Computed values

Calculations on SrScGa8 (C2/m) with optB86b-vdW (remark: doubtful: it includes the strain energy of another functional's geometry) yield an enthalpy of formation of -0.33 eV per atom.
With HSE06+D3(BJ), we obtain for orthorhombic magnesium silicon nitride (Pna21) a calculated band gap of 5.72 eV. When it is measured, the band gap is 5.6 eV (wurtzite-type superstructure, orthorhombic, powder, X-ray absorption and emission spectroscopy).
With DFT-PBEsol, we obtain for Ga4PN3 (P-43m) an atomic volume of 13.3 Å^3/atom.
With DFT-r2SCAN, we obtain for TaNbW2O8 (Cmm2) (+1% biaxial strain in the (010) plane) (remark: doubtful: the cells may differ in a second way, such as a distortion that only some of them made, so their differences needn't come from the stated change) a density of states within about 0.4 eV of the Fermi energy of 0.344 states/eV per atom, an elastic strain energy of 18.87 meV atom⁻¹ and an average in-plane stress (tensile positive) of 4.950 GPa.
With DFT-PBEsol, we obtain for MnFe2Co4Ni5 (Pmmm) a longest Fe–X distance (X = first-shell neighbor) of 2.471 Å.
With DFT (LDA), we obtain for CSiO4 (P-6m2) a calculated band gap of 5.39 eV.
Calculations on Al2NP (R3m) (+2.4% biaxial strain parallel to (0001), zero out-of-plane strain) with DFT (LDA) yield an elastic strain energy of 12.47 meV atom⁻¹ and an average in-plane stress (tensile positive) of 5.730 GPa.
Calculations on indium(III) nitride (F-43m) (+2% [111] uniaxial strain, lateral dimensions fixed) with DFT-PBEsol yield a calculated band gap of 0.00 eV. When unstrained InN (zincblende, F-43m) is measured, the band gap is 0.61 eV (direct).